crystal  space group  case  measured  theory  remark  calculated band gap [eV]
V₂Mg₂O₇  P1̄, triclinic  uniaxial strain ∥ [010]: +0.5%  -  HISS  doubtful: the cell isn't fully relaxed  5.4
C₄H₁₀Cl₂N₆O₄Zn  P2₁/c, monoclinic  under 8 GPa  -  BEEF-vdW  -  4.5
MnNb₂Zr  P4/mmm, tetragonal  uniaxial [110] strain of +4.5%, laterally clamped  -  r²SCAN  -  0.0
GaBi₂S₄Cl  C2/m, monoclinic  under 1.5 GPa  -  HSE06  -  2.3
Tl₇Pt₃  Im3̄m, cubic  lattice parameters set to Pt₃In₇ values  -  OFR2  -  0.0
InScS₂  P6₃/mmc, hexagonal  biaxial ε_∥ = -1%, (101̄0) plane  -  r²SCAN+rVV10+SOC  -  0.5
As₂SO₂  P1, triclinic  -  -  DD-RSH-CAM  -  4.3
HfNa₂Cl₄Br₂  C2/m, monoclinic  -  -  r²SCAN0  -  6.1
Cl  Cmce, orthorhombic  -  -  QSGW  doubtful: the step to a band edge, which was taken from another method's bands, may not hold here  7.4
CdGeAs2  I-42d  on the lattice of CdGeP2  unstrained CdGeAs2 (I-42d): band gap 0.53 eV  mBJ  -  1.3
GaInSc₂O₆  R3, rhombohedral  uniaxial [112̄0] strain of +1.5%, laterally clamped  -  HSE06  -  4.7
Cu2Sn2Te3  P21/c  -  -  HSE06  -  0.0